Calculated properties

YIn3Cl6 [R3, No. 146]
functional: PBE
average volume per atom: 35.2 Å³ per atom

CoZrI5F [Pma2, No. 28]
functional: the learned potential PET-OMATPES, at its own relaxed structure and not DFT's
MLIP equilibrium volume V_0: 46.75 Å³ per atom
energy of formation from structural optimisation using only a machine-learning force field: -1.175 eV per atom
energy above hull after MLIP-only relaxation: 79 meV/atom

ReRuP [P-62m]
functional: r2SCAN
E_form: -0.30 eV per atom

MnFe2O4 [Ima2, No. 46]
functional: r2SCAN+U
average volume per atom: 11.1 Å³ per atom
experiment: MnFe2O4 (Fd-3m): volume = 10.96 Å³/atom (diffraction)

MnCr2O6 [P-31m, No. 162]
functional: r2SCAN+U
theoretical density: 5.06 g/cm^3
N(E_F): 0.314 per eV per atom

RbAuSe3 [C2/c]
functional: r2SCAN
E_form: -0.55 eV per atom

K2TaTlPo4 [I-42m]
functional: HSE06
calculated E_gap: 1.65 eV

FeMoO(PO4) [P4122, No. 91]
functional: a study of an altermagnet's splitting in HSE06 (with r2SCAN+U's k-mesh correction)
remark: from a coarse k-mesh
average altermagnetic spin splitting (HSE06): 0.150 eV

K2MgB7P9 [P1, No. 1]
functional: r2SCAN+rVV10
E_form: -0.50 eV per atom

Y4Mg2Se3S5 [R3m]
functional: r2SCAN
E_form: -2.10 eV per atom

Th2GeO6 [Ccce, No. 68]
functional: r2SCAN
E_form: -3.39 eV per atom

NbNiBe4 [Cmmm, No. 65]
functional: r2SCAN
net magnetic moment μ: 0.00 μB per atom

BaSi2S5 [I-42d, No. 122], start: r²SCAN
functional: GW (G0W0 from r2SCAN)
calculated E_gap: 4.81 eV

Pt4B3 [C2/m, No. 12]
functional: r2SCAN
average volume per atom: 11.9 Å³ per atom

Mn4Ni7Cu2Ge3 [R3m, No. 160]
functional: r2SCAN
largest atom-resolved magnetic moment: 3.69 μB
magnetic polarization J: 1.09 T
modulus of the electron spin polarization P(E_F): 43 %
energy change from FM to the most stable non-FM ordering: 63 meV per magnetic atom

Nb6SnSb [Pm-3, No. 200]
functional: PBE
shear modulus μ: 59 GPa
modulus of elasticity in tension: 159 GPa

K2AgFeF6 [Fm-3m, No. 225]
functional: r2SCAN
average volume per atom: 15.7 Å³ per atom

LiMg3Mn2Te6 [P1]
functional: r2SCAN
theoretical density: 4.08 g/cm^3
decomposition energy (negative if stable): 63 meV/atom
cohesive energy E_c: 3.05 eV per atom
N(E_F): 0.32 per eV per atom

Cd3MnS4 [P-43m, No. 215]
functional: r2SCAN
calculated minimum direct energy gap: 1.61 eV

Ba5Rh5Sn [P-6m2, No. 187]
functional: r2SCAN
largest atom-resolved magnetic moment: 0.47 μB
magnetic polarization J: 0.10 T
modulus of the electron spin polarization P(E_F): 77 %
energy change from FM to the most stable non-FM ordering: 0.0 meV per magnetic atom

Cs5CoCl4F4 [Pm, No. 6]
functional: r2SCAN
E_form: -2.33 eV per atom

NaCrTiO4 [P21/m]
functional: r2SCAN+rVV10
calculated E_gap: 1.93 eV

Na3RuAs2 [Ibam, No. 72]
functional: the learned potential PET-MAD, at its own relaxed structure and not DFT's
equilibrium volume predicted by a machine-learned interatomic potential: 23.04 Å³ per atom
formation energy ΔE_f with structures relaxed and evaluated by a machine-learned interatomic potential: -0.444 eV per atom
MLIP energy above competing phases (MLIP-relaxed structures): 70 meV/atom

LaCoH6 [R-3m]
functional: HSE06
calculated minimum direct energy gap: 3.47 eV